| Crystal | Symmetry | System | Method | Calculated direct gap Eg,dir [eV] | lab value |
|---|---|---|---|---|---|
| zinc-blende cadmium selenide | - | - | HSE06@PBE | 1.394 | band gap 1.7 eV (sphalerite, 300 K, direct) |
| zinc-blende silicon carbide | - | - | WC | 4.459 | smallest direct gap 6.0 eV (3C, 298 K) |
| PbSnSSe | R3m | (11-20) surface, thickness t = 10.7 Å | HSE06@PBE | 1.138 | - |
| Bi2O2ClBr | P21/m | freestanding sheet, 1-layer-thick film | HSE06@PBE | 3.611 | - |
| Ag2GeS3 | Cmc21 | - | HSE06@PBE | 1.680 | smallest direct gap 2.13 eV (powder, UV-vis diffuse reflectance) |
| 3R-indium monoselenide | - | freestanding sheet, 1-layer-thick film | r²SCAN | 2.089 | bulk InSe (rhombohedral, R3m): smallest direct gap 1.35 eV |
| BaZnAsF | P4/nmm | (100) surface, thickness t = 6.3 Å | GLLB-SC | 1.719 | - |
| rock-salt NaCl | - | (001) surface, thickness t = 14.0 Å | PBEsol | 5.006 | bulk NaCl (Fm-3m): band gap 8.81 eV |
| bismuth(III) telluride | R-3m | freestanding sheet, 2L | PBEsol0 | 1.428 | bulk Bi2Te3 (R-3m): smallest direct gap 0.18 eV |
| HfO2 | P42/nmc | (100) surface, 5.3 Å film | PBE+rVV10L | 2.417 | bulk HfO2 (phase not stated): smallest direct gap 5.9 eV |
| α-lithium aluminum oxide | - | (11-20) surface, thickness t = 4.2 Å | HSE06@PBE | 4.127 | - |
| ordered Cd0.5Zn0.5Se | P3m1 | - | HSE06@PBE | 1.447 | Cd0.5Zn0.5Se (alloy, F-43m): band gap 2.1 eV (experimental value quoted from Adachi's 2009 compilation) |
| tin(II) sulfide | Pnma | - | PBEsol | 0.793 | smallest direct gap 1.3 eV (orthorhombic, bulk) |
| InGa2Al2As5 | Cm | (010) surface, thickness t = 6.2 Å | LDA | 0.579 | - |
| rhombohedral molybdenum disulphide | - | freestanding sheet, 3L | LDA | 1.597 | - |
| zinc-blende cadmium sulphide | F-43m | (110) surface, thickness t = 16.7 Å | HSE06 | 2.358 | bulk CdS (sphalerite, F-43m): band gap 2.42 eV (298 K) |
| zinc-blende boron phosphide | F-43m | (110) surface, thickness t = 16.0 Å | r²SCAN | 1.749 | BP (F-43m): smallest direct gap 4.25 eV (film, photo- and electroreflectance) |
| BiSbTe3 | P2/m | freestanding sheet, 2L | PBE0@PBE | 1.206 | - |
| Zn2NCl | Pna21 | - | PBE+D3 | 2.174 | band gap 3.21 eV |
| InGaSe2 | P-3m1 | sheet, 2 layers | HSE06@PBE | 1.828 | - |
| HAlO2 | Cmc21 | - | HSE06@PBE | 7.257 | - |
| scheelite-type yttrium orthovanadate | - | (001) surface, thickness t = 11.3 Å | PBE | 2.670 | bulk YVO4 (I41/amd): band gap 3.8 eV |
| zinc-blende indium(III) phosphide | - | - | HSE06@PBE | 1.362 | band gap 1.35 eV (300 K) |
| BiSbSeTe2 | C2/m | freestanding sheet, 1-layer-thick film | HSE06@PBE | 1.470 | - |